When HfMgSiO<sub>5</sub> [Cc, No. 9] (12 GPa) is calculated with SOGGA, the theoretical min. direct gap is 4.503 eV. We ran HSE06 on BaHfP2O8 [P-3m1] and found that its theoretical min. direct gap is 6.330 eV. When LiSr<sub>2</sub>CuO<sub>4</sub> (lithium strontium copper oxide) [P4/mmm, No. 123] (in the unit cell of LiSr<sub>2</sub>AgO<sub>4</sub>) is calculated with HSE06, the theoretical min. direct gap is 2.287 eV. We ran HSE06+D3(BJ) on GaInSe<sub>2</sub>I<sub>2</sub> [Cm, No. 8] (ε<sub>biax</sub> = +0.75% in the (010) plane) and found that its theoretical min. direct gap is 2.016 eV, its strain energy is 0.429 meV atom⁻¹ and its average in-plane normal stress (+ tensile, − compressive) is 0.280 GPa. When ScAl<sub>2</sub>N<sub>3</sub> (scandium aluminum nitride) [Imm2, No. 44] is calculated with SCAN0, the theoretical min. direct gap is 4.745 eV. We ran HSE06+D3 on BaSeSO<sub>6</sub> [R3, No. 146] (ε<sub>biax</sub> = +0.8% in the (0001) plane) and found that its theoretical min. direct gap is 5.513 eV, its strain energy is 0.097 meV atom⁻¹ and its average in-plane normal stress (+ tensile, − compressive) is 0.394 GPa. We ran HSE06 on CaAu2GeS4 [I222] (on the lattice of CaAg2GeS4) and found that its theoretical min. direct gap is 1.230 eV. We ran r²SCAN0 on zinc silicon nitride (ZnSiN<sub>2</sub>) [P3m1, No. 156] (6 GPa) and found that its theoretical min. direct gap is 3.241 eV. When Al<sub>4</sub>SbAsBi<sub>2</sub> [I-4, No. 82] is calculated with PBEsol, the theoretical min. direct gap is 0.463 eV. When Ba<sub>3</sub>SrNb<sub>2</sub>O<sub>9</sub> (barium strontium niobium oxide) [P-3m1, No. 164] ((10-10) plane strained biaxially by -4.5%, remaining dimensions unchanged) is calculated with HSE06, the theoretical min. direct gap is 4.636 eV, the strain energy is 50.62 meV atom⁻¹ and the average in-plane normal stress (+ tensile, − compressive) is -13.34 GPa. We ran r²SCAN0 on LuRhF<sub>6</sub> (lutetium rhodium fluoride) [R-3, No. 148] and found that its theoretical min. direct gap is 5.881 eV. We ran HSE06 on HfSnO<sub>4</sub> (hafnium tin oxide) [Cmmm, No. 65] (ε<sub>biax</sub> = +0.5% in the (001) plane) and found that its theoretical min. direct gap is 4.072 eV. When Al<sub>2</sub>Ga<sub>3</sub>P<sub>2</sub>Sb<sub>3</sub> [R3m, No. 160] is calculated with HISS, the theoretical min. direct gap is 1.269 eV. We ran DD-RSH-CAM+SOC on ZrKCs<sub>2</sub>OH<sub>5</sub> [I4mm, No. 107] (under uniaxial strain of +1% in the [100] direction, other dimensions fixed) and found that its theoretical min. direct gap is 5.383 eV. When 4H-gallium monoselenide (uniaxially strained by +2% along [1-100]) is calculated with r²SCAN0, the theoretical min. direct gap is 2.522 eV. Experimentally, GaSe (P63mc) has a band gap of 3.0 eV (film, 2 layers, 77 K, scanning tunnelling spectroscopy). When PtGeS<sub>2</sub>Se [C2/m, No. 12] is calculated with DD-RSH-CAM, the theoretical min. direct gap is 1.869 eV. When ZnS [P63mc] (+3% biaxial strain in the (0001) plane) is calculated with PBEsol0, the theoretical min. direct gap is 3.545 eV. Experimentally, unstrained ZnS (zincblende, F-43m) has a band gap of 3.66 eV (300 K, direct).